Simulation summary

r2SCAN predicts that CaTl3 (Pm-3m) has a unscreened plasma energy of free electrons of 7.33 eV, a lowest plasmon of 10.43 eV, a plasmonic quality −ε1/ε2 at 633 nm of 3.1, a sunlight absorbed by an opaque piece of 14 %, a daylight through a 10 nm film of 35 % and a mean interband ε2 from 800 to 2500 nm of 45.

r2SCAN predicts that ScZn₁₁Ge (C2/m, No. 12) has a width of hyperbolic range of 0.00 eV and a mean interband ε2 from 800 to 2500 nm of 57.

r2SCAN gives ZrGa₂Al₃ (C2/c, No. 15) a unscreened plasma energy of free electrons of 4.36 eV, a least unscreened plasma energy over polarisations of 3.81 eV, a lowest plasmon of 15.44 eV, a sunlight absorbed by an opaque piece of 35 %, a daylight through a 10 nm film of 12 % and a width of hyperbolic range of 0.00 eV.

HSE06 gives Cs₂KPuO₅ (Immm, No. 71) a computed band gap of 3.13 eV.

r²SCAN+rVV10 predicts that PSe (P21/c) has a nearest neighbours (P–P) of 2.20 Å and a nearest neighbours (P–Se) of 2.26 Å.

r2SCAN gives La₂AgS₄ (P2₁/c, No. 14) a band centre from the valence band top (filled shells, S 3p) of -2.32 eV.

r2SCAN predicts that Mg₂ZrZn₄ (Immm, No. 71) has an elastic constant (C44) of 51.3 GPa, an elastic constant (C55) of 27.5 GPa and an elastic constant (C66) of 47.4 GPa.

GW (G0W0@r²SCAN) gives α-vanadia (Pmmn, No. 59) a computed least direct gap of 3.69 eV, a quasiparticle weight at valence top of 0.71 and a quasiparticle weight at conduction bottom of 0.71. When it is measured, the smallest direct gap is 2.3 eV (powder, diffuse reflectance).